Calculated properties

SiGe (R-3m), -1% uniaxial deformation along [11-20] by GFN1-xTB (tight binding) => atomic volume 23.1 Å³/atom
NiAl (C2/m) by PBE => atomic volume 12.3 Å³/atom [measured: NiAl (Pm-3m): volume = 11.96 Å³/atom (diffraction)]
CuGaS2 (P3m1) by SevenNet-l3i5 (machine-learned potential) => atomic volume 19.3 Å³/atom [measured: CuGaS2 (I-42d): volume = 18.72 Å³/atom (diffraction)]
Sn3S2Se (P-3m1) by PET-MAD-S 1.6 (machine-learned potential) => atomic volume 25.6 Å³/atom
GaTlIn2Te4 (I222), -2.4% isotropic strain within the (100) plane by PBEsol => atomic volume 28.8 Å³/atom
HCdOBr (P63mc) by MACE-MPA-0 (machine-learned potential) => atomic volume 17.4 Å³/atom
Al2Zr6CO (C2/m) by PBEsol => atomic volume 17.3 Å³/atom
Ag2CuSn (Pm) by r2SCAN+D3(BJ) => atomic volume 16.9 Å³/atom
SnPb5C4Ge2 (P3m1) by PBE => atomic volume 22.8 Å³/atom
Sn2Rb2O3 (R-3m), -0.5% isotropic strain within the (0001) plane by PBE => atomic volume 24.4 Å³/atom [measured: unstrained Sn2Rb2O3 (R-3m): volume = 23.07 Å³/atom (diffraction)]
Al11In (Amm2) by RPBE => atomic volume 17.5 Å³/atom
SiO2 (Fddd), -0.5% isotropic strain within the (001) plane by PBEsol => atomic volume 13.8 Å³/atom [measured: unstrained SiO2 (P3221): volume = 12.57 Å³/atom (diffraction)]
GaIn3P2As2 (Cm) by PBEsol => atomic volume 25.3 Å³/atom
SnPbO3 (Amm2) by SevenNet-0 (machine-learned potential) => atomic volume 14.3 Å³/atom [measured: SnPbO3 (Fd-3m): volume = 15.39 Å³/atom (diffraction)]
SnZnO2 (P4/nmm) by rev-vdW-DF2 => atomic volume 17.1 Å³/atom
In2Sc2YN5 (Amm2) by r2SCAN => atomic volume 12.7 Å³/atom